Calculated properties

formula, symmetry, system, method, remark, result, experiment
Sr₂NI, "R3̄m, No. 166", -, GGA-PBEsol, -, bulk modulus 47 GPa, -
SrGe₄, "I4/mmm, No. 139", -, GGA-PBEsol, -, energy of formation -0.24 eV/atom, -
AlIrAgCu, P3m1, -, r²SCAN, without LO-TO splitting, top optical phonon 383 cm-1, -
fcc Li, -, -, revPBE, -, volume 21.1 Å³/atom, volume 21.35 Å³/atom (diffraction)
GaBPSb, "P3m1, No. 156", -3% uniaxial strain along [0001], GGA-PBEsol, -, shear modulus (Hill average) 65.55 GPa; Young's modulus (Hill average) 162.0 GPa; elastic constant C11 197.3 GPa; elastic constant C12 53.46 GPa; elastic constant C13 38.18 GPa, -
Be₂MgN₂, "P3̄m1, No. 164", +1% uniaxial strain along [0001], GW (G0W0@PBE), -, computed band gap 5.54 eV, -
AlIr₂Ta, "P4/mmm, No. 123", -, GGA-PBEsol, -, elastic Debye temperature 395.6 K, -
AlTi₂N, "P6₃/mmc, No. 194", -, GGA-PBE, doubtful: it includes the strain energy of another functional's geometry, energy of formation -1.28 eV/atom, -
alpha-GeTe, R3m, at 0.5 GPa, r²SCAN, -, lattice constant a 4.177 Å; lattice constant c 10.91 Å; density 6.052 g/cm³; mean distance to the nearest neighbour 2.811 Å; shortest distance from Te to its first shell of neighbours 2.811 Å; longest distance from Te to its first shell of neighbours 3.258 Å, "GeTe (R3m) at ambient pressure: a = 4.162, c = 10.672 Å (polycrystal, 295 K, XRD), density 6.14 g/cm³"
AlB2-type NbB₂, -, -, PET-MAD-S 1.6 (machine-learned potential), without LO-TO splitting, top optical phonon 759 cm-1, -
hexagonal Li₃P, -, +1.5% biaxial strain in the (11-20) plane, WC, -, computed band gap 0.61 eV, -
GaRu₂Ta₃, "P4/mmm, No. 123", -, GGA-PBEsol, -, density of states within about 0.2 eV of the Fermi level 0.661 states/eV per atom; shear modulus (Hill average) 74.52 GPa; Young's modulus (Hill average) 199.7 GPa; elastic constant C11 398.5 GPa; elastic constant C12 107.5 GPa; elastic constant C13 149.5 GPa, -